[DFT-LDA] ZnAs in Pbca, -1.6% uniaxial strain along [010]: calculated smallest direct gap = 0.603 eV
[r2SCAN+rVV10] ordered ZrGe₀.₅Si₀.₅O₄ in I4̄: volume = 10.1 Å3/atom
[HSE06 hybrid DFT] CaP in C2/m, on the lattice of BaP: calculated energy gap = 0.43 eV
[HSE06 hybrid DFT] MoN₂F₄ in P1̄, -0.8% uniaxial strain along [100]: maximum local spin moment = 1.215 Bohr magnetons
[DFT (PBEsol)] ordered Al₀.₆Ga₀.₄As in R3m: reciprocal of the direction-averaged inverse hole effective mass = 0.155 m_e
[DFT (PBEsol)] Hf5Cu in P4/mmm: single-crystal elastic constant C33 = 156.0 GPa, single-crystal elastic constant C44 = 69.54 GPa, VRH Poisson's ratio = 0.306, polycrystalline longitudinal elastic wave velocity vl = 3.726 km s⁻¹, polycrystalline transverse sound velocity = 1.968 km s⁻¹, Debye temperature from elastic constants = 242.2 K
[PET-MAD-S 1.6 (machine-learned potential)] Ag₃Cu₅ in Cmmm: isotropic shear modulus μ (Hill approximation) = 41.90 GPa, Young's modulus E in the Hill approximation = 112.1 GPa, highest zone-center phonon frequency of the computed cell = 209.6 cm⁻¹, VRH Poisson's ratio = 0.338, polycrystalline longitudinal elastic wave velocity vl = 4.202 km s⁻¹, polycrystalline transverse sound velocity = 2.079 km s⁻¹
[r2SCAN meta-GGA] LiLa₂AgO₂Se₂ in P4̄m2: conduction-band effective mass = 0.33 m_e
[MACE-MPA-0 (machine-learned potential)] CsRbSrSe₂O₈ in R3m (remark: doubtful: the cell and its end members may not have kept one structure): excess enthalpy over a mechanical mixture of R3̄m Rb₂SrSe₂O₈ and R3̄m Cs₂SrSe₂O₈ = 3.185 meV per atom
[MACE-MPA-0 (machine-learned potential)] YCuMnGe₂ in I4̄m2, +0.75% uniaxial strain along [110]: volume = 17.6 Å3/atom
[DFT-LDA] Ga₂SnPbSe₂ in R3m (remark: doubtful: the cells may differ in a second way, such as a distortion that only some of them made, so their differences needn't come from the stated change): lowest zone-centre optic mode frequency (negative when imaginary) = 20.88 cm⁻¹
[DFT (PBEsol)] Ca₄ZnSe₅ in I4̄m2: K0 = 38 GPa
[HSE06 hybrid DFT] V2AuC in R3m: volume = 12.2 Å3/atom
[HISS] Au2Pt in Immm: volume = 16.6 Å3/atom
[r2SCAN meta-GGA] InAl5As3Bi3 in P3m1: ρ = 5.384 g cm⁻³, average nearest-neighbor distance = 2.581 Å, lattice parameter a = 4.305 Å, c-axis lattice parameter = 21.16 Å, mean distance d_avg of the 4 nearest atoms from the Bi site = 2.702 Å
[DFT (PBEsol)] Sr₄PtPd in P1̄: volume = 37.6 Å3/atom
[M08-SO] Ba₃In₂O₆ in I4/mmm, -2% biaxial strain in the (110) plane: calculated smallest direct gap = 5.026 eV
[SG4] Rh₂PtIn in I4/mmm: calculated energy gap = 0.00 eV
[r2SCAN meta-GGA] In3AlN2As2 in R3m (remark: without LO-TO splitting): highest optical phonon frequency at Γ = 542 cm⁻¹
[DFT-LDA] ScGeSe₃ in Cmc2₁, +1% biaxial strain in the (010) plane, other dimensions held: electronic DOS in a window of about ±0.2 eV centered on the Fermi energy = 0.290 states/eV per atom
[PET-OMat-S (machine-learned potential)] Ca2MnTeO6 in Fm-3m (remark: not the ground state): lowest zone-centre optic mode frequency (negative when imaginary) = -215.6 cm⁻¹
[SevenNet-l3i5 (machine-learned potential)] K2RuBr6 in Fm-3m: K0 = 12 GPa
[HSE06 hybrid DFT] BaAl2SiSe6 in P1, +2.4% biaxial strain in the (010) plane: calculated energy gap = 3.48 eV
[MS-PBEl] Ti₂NbSb in P4/mmm: electronic DOS in a window of about ±0.2 eV centered on the Fermi energy = 0.777 states/eV per atom, mean magnitude of the group velocity on the Fermi surface = 3.287 10⁵ m/s
[r2SCAN meta-GGA] K₃TaS₄ in I4̄3m: volume = 29.2 Å3/atom; vs measured: K3TaS4 (Pnma): volume = 29.71 Å³/atom (293 K, diffraction)
[GW (G0W0 from HSE06)] BeHg₂Te₃ in P3m1: calculated smallest direct gap = 0.797 eV
[HSE06 hybrid DFT] Au2CdSnTe4 in I-42m: volume = 33.2 Å3/atom
[HSE06 hybrid DFT] NaCuS in P63/mmc: volume = 18.0 Å3/atom
[AK13] ZrPbO₄ in I4̄m2, on the lattice of ZrSnO4: calculated energy gap = 2.49 eV
[rMS-RPBEl] HfCrSi2C4 in P3m1: volume = 12.1 Å3/atom
[AM05] scandium digermanide (ScGe₂) in Cmcm, -1% biaxial strain in the (001) plane: electronic DOS in a window of about ±0.2 eV centered on the Fermi energy = 0.395 states/eV per atom
[r2SCAN meta-GGA] InGa₆As₅Sb₂ in Imm2: lattice parameter a = 4.143 Å, unit cell dimension b = 4.151 Å, c-axis lattice parameter = 41.04 Å, ρ = 5.417 g cm⁻³, average nearest-neighbor distance = 2.521 Å, minimum distance from Ga to its nearest neighbors = 2.481 Å